First-principles data

According to r²SCAN, CsAuMgTe<sub>2</sub> [Cmme] ((010)-plane biaxial strain: +1.5%) has an energy relative to the unstrained cell of 1.370 meV/atom and a mean in-plane stress, positive in tension of 0.392 GPa. At the PBEsol level, Cd5Hg3S8 [P3m1] shows a bulk modulus of 61 GPa. At the PBEsol level, grossite (CaAl<sub>4</sub>O<sub>7</sub>) shows a mean electronic relative permittivity of 2.867 and a long-wavelength refractive index (mean over directions) of 1.693. Experiment gives it a refractive index of 1.64 (single crystal, approximate, 0.4% Nd). According to PBEsol, HgGeS [P3m1] has a density of states within about 0.2 eV of the Fermi level of 0.197 states/eV per atom, a mean Fermi velocity of 6.840 10⁵ m/s, a shear modulus (Hill average) of 6.41 GPa, a Young's modulus (Hill average) of 17.61 GPa, an elastic constant C11 of 44.88 GPa and an elastic constant C12 of 12.09 GPa. According to PBEsol, Ba<sub>2</sub>LaO<sub>3</sub>F [P4/nmm] (remark: without LO-TO splitting) has a highest zone-center phonon frequency of 555 cm⁻¹. At the r2SCAN+rVV10 level, Cu<sub>2</sub>CdGeS<sub>2</sub>Se<sub>2</sub> [Fmm2] (-3.6% (001) biaxial strain, out-of-plane dimension fixed) shows a calculated band gap of 0.72 eV. According to PBEsol, InSi<sub>2</sub> [R-3m] has a resistivity times mean free path, ρλ (mean over directions) of 12.18 10⁻¹⁶ Ω m², a resistivity times mean free path, ρλ (in the basal plane) of 17.39 10⁻¹⁶ Ω m², a resistivity times mean free path, ρλ (along c) of 7.608 10⁻¹⁶ Ω m², a Poisson's ratio (Hill average) of 0.289, a longitudinal speed of sound in a polycrystal of 4.572 km/s and a transverse speed of sound in a polycrystal of 2.489 km/s. According to LDA, MgCd5Se6 [P3m1] has a calculated smallest direct gap of 0.513 eV. At the PBEsol level, FrCsAgScCl<sub>6</sub> [F-43m] shows a lowest optical phonon at the zone centre (negative if imaginary) of 43.67 cm⁻¹, a mean electronic relative permittivity of 3.677, a long-wavelength refractive index (mean over directions) of 1.917 and a birefringence (extraordinary less ordinary index) of 0.000. According to HSE06, Cd<sub>2</sub>Zr<sub>3</sub>O<sub>8</sub> [C2/m] has a formation energy of -2.74 eV per atom. At the r2SCAN+SOC level, Ag<sub>2</sub>Cu<sub>3</sub>Al<sub>3</sub> [R32] shows a calculated band gap of 0.00 eV. According to PET-OMAD-S (machine-learned potential), Ga<sub>2</sub>AlB<sub>2</sub>Sb<sub>5</sub> [R3m] has a volume of 24.1 Å³ per atom. At the PBEsol level, AuAlS2 [C2/c] (-0.75% biaxial strain in the (001) plane) shows an energy relative to the unstrained cell of 0.795 meV/atom and a mean in-plane stress, positive in tension of -0.914 GPa. According to DD-PBE0+SOC, AsP3O4F4 [P1] has a calculated smallest direct gap of 7.166 eV. At the MGGAC level, SrLaAgCu [F-43m] (on the lattice of CaLaAgCu) shows a density of states within about 0.2 eV of the Fermi level of 0.707 states/eV per atom and a mean Fermi velocity of 4.350 10⁵ m/s. At the PBEsol level, TiNi<sub>4</sub>Cu [F-43m] shows a longitudinal speed of sound in a polycrystal of 6.426 km/s, a transverse speed of sound in a polycrystal of 3.519 km/s and an elastic Debye temperature of 517.7 K. According to r²SCAN, AuInTeSe [P1] has a volume of 29.9 Å³ per atom. According to HSE12s+SOC, V<sub>3</sub>Mo<sub>5</sub> [P4/mmm] (4 GPa) has a calculated band gap of 0.00 eV. According to LC-ωPBE, SiP [C2/m] has a calculated band gap of 5.92 eV. Measurements on SiP (Cmc21) find a band gap of 1.71 eV. According to PBEsol+DMFT, TaVB<sub>4</sub> [P6/mmm] (lattice parameters set to ScVB<sub>4</sub> values) has a largest lasting moment of a d shell in the paramagnet of 0.356 μB, a largest instantaneous moment of a d shell of 1.833 μB and a mass enhancement of the quasiparticles of 1.245. According to r²SCAN, Rb<sub>2</sub>NaCaF<sub>6</sub> [Fm-3m] (9 GPa) has a lowest optical phonon at the zone centre (negative if imaginary) of -45.13 cm⁻¹. According to rigid-ion Morse (force field), ZrGeO<sub>4</sub> [Cmmm] ((010)-plane biaxial strain: -0.75%) has an energy relative to the unstrained cell of 2.980 meV/atom and a mean in-plane stress, positive in tension of -5.861 GPa. According to PBEsol, MoN2 [P-6m2] (-3% biaxial strain in the (0001) plane) has a volume of 8.9 Å³ per atom. According to HSE06+D3(BJ), SnWMoS<sub>6</sub> [Cm] (uniaxial strain ∥ [010]: +1%) has a calculated smallest direct gap of 1.005 eV. At the HSE06 level, Rb<sub>3</sub>AgI<sub>2</sub> [Immm] shows a lowest optical phonon at the zone centre (negative if imaginary) of 33.02 cm⁻¹. According to r2SCAN+D3(BJ), ZrTe<sub>2</sub> [R-3m] has a lowest optical phonon at the zone centre (negative if imaginary) of 102.1 cm⁻¹. At the rSCAN level, AlB2-type ScZn<sub>2</sub> (-3% (0001) biaxial strain, out-of-plane dimension fixed) shows a calculated band gap of 0.00 eV. At the LDA (VWN) level, CaPbTeBr<sub>2</sub> [P2/m] (remark: doubtful: it includes the strain energy of another functional's geometry) shows an energy of mixing from Pb2TeBr2 and Ca2TeBr2 in the R-3m structure of -2.696 meV/atom. According to optB88-vdW, HfSeTe [C2/m] has a calculated band gap of 0.00 eV. According to AM05, TiP [R3m] has a density of states within about 0.2 eV of the Fermi level of 0.339 states/eV per atom and a mean Fermi velocity of 2.805 10⁵ m/s. At the PBEsol level, ScAuO<sub>2</sub> [R-3m] shows a static dielectric constant of 15.0. According to SCAN, ordered ZnSe<sub>0.5</sub>Te<sub>0.5</sub> [R3m] (remark: doubtful: it includes the strain energy of another functional's geometry) has a formation energy of -0.61 eV per atom.